According to PBE+U, GdCo6Ge6 (space group Cmcm, orthorhombic) has a length of lattice vector a of 7.877 Å, a b-axis lattice constant of 17.68 Å and a c-axis length of 5.113 Å.
At the LDA level, SnSi4CGe4 (space group R3m, rhombohedral) (at 6 GPa) shows a length of lattice vector a of 3.717 Å, a c-axis length of 46.61 Å, a ρ of 4.766 g/cc, an avg. NN distance r_NN of 2.222 Å, a distance from carbon to the closest atom in its first coordination shell of 1.871 Å and a distance from C to its farthest first-shell neighbor of 1.871 Å.
At the GGA-PBE level, NiPt (space group P2, monoclinic) (-0.8% uniaxial strain along [001]) shows a length of lattice vector a of 4.579 Å, a b-axis lattice constant of 5.393 Å, a c-axis length of 4.593 Å, a ρ of 15.67 g/cc, an avg. NN distance r_NN of 2.626 Å and a distance from nickel to the closest atom in its first coordination shell of 2.615 Å.
According to GGA-PBE, emplectite CuBiS2 (+3.6% biaxial strain in the (001) plane) has a length of lattice vector a of 6.510 Å, a b-axis lattice constant of 4.090 Å, a c-axis length of 13.87 Å, a ρ of 6.054 g/cc, an avg. NN distance r_NN of 2.411 Å and a distance from sulfur to the closest atom in its first coordination shell of 2.316 Å. When CuBiS2 (Pnma) is measured, a = 6.141, b = 3.919, c = 14.524 Å (powder X-ray diffraction with Si standard, on the paper's own axes). When unstrained CuBiS2 (emplectite, Pnma) is measured, the density is 6.38 g/cm³ (298 K).
According to GGA-PBEsol, CoNi3Si8 (space group C2/m, monoclinic) (-2% biaxial strain in the (100) plane) has a length of lattice vector a of 12.72 Å, a b-axis lattice constant of 3.717 Å, a c-axis length of 6.415 Å, a ρ of 5.109 g/cc, an avg. NN distance r_NN of 2.282 Å and a distance from nickel to the closest atom in its first coordination shell of 2.290 Å.
At the GGA-PBE level, In2V2O3S3 (space group C2, monoclinic) shows a length of lattice vector a of 10.82 Å, a b-axis lattice constant of 5.761 Å, a c-axis length of 6.270 Å, a ρ of 4.633 g/cc, an avg. NN distance r_NN of 2.147 Å and a conventional-cell β of 119.3 degrees.
According to PBE+U, KV2O5 (space group Pmmn) has a length of lattice vector a of 3.710 Å, a b-axis lattice constant of 11.39 Å and a c-axis length of 5.855 Å.
According to GGA-PBEsol, Si3C2Ge (space group P3m1, trigonal) (at 4 GPa) has a length of lattice vector a of 3.151 Å, a c-axis length of 8.727 Å, a ρ of 4.003 g/cc, an avg. NN distance r_NN of 1.961 Å, a distance from germanium to the closest atom in its first coordination shell of 2.319 Å and a distance from Ge to its farthest first-shell neighbor of 2.385 Å.
According to GGA-PBEsol, MnFe2Pt4Ni5 (space group Pmmm, orthorhombic) has a length of lattice vector a of 3.640 Å, a b-axis lattice constant of 3.703 Å, a c-axis length of 11.07 Å, a ρ of 13.81 g/cc, an avg. NN distance r_NN of 2.551 Å and a distance from manganese to the closest atom in its first coordination shell of 2.581 Å.
At the GGA-PBEsol level, SnSi4Ge5 (space group Cm, monoclinic) shows a length of lattice vector a of 13.22 Å, a b-axis lattice constant of 3.994 Å, a c-axis length of 9.776 Å, a ρ of 4.388 g/cc, an avg. NN distance r_NN of 2.415 Å and a conventional-cell β of 119.4 degrees.
At the GGA-PBE level, Ga4PAs3 (space group R3m, rhombohedral) (-3% uniaxial strain along [0001]) shows a length of lattice vector a of 4.044 Å, a c-axis length of 38.21 Å, a ρ of 4.921 g/cc, an avg. NN distance r_NN of 2.419 Å, a distance from arsenic to the closest atom in its first coordination shell of 2.442 Å and a distance from As to its farthest first-shell neighbor of 2.465 Å.
At the GGA-PBEsol level, Ni8GeSi3 (space group Imm2, orthorhombic) (at 8 GPa) shows a length of lattice vector a of 3.857 Å, a b-axis lattice constant of 9.745 Å, a c-axis length of 6.686 Å, a ρ of 8.280 g/cc, an avg. NN distance r_NN of 2.286 Å and a distance from nickel to the closest atom in its first coordination shell of 2.199 Å.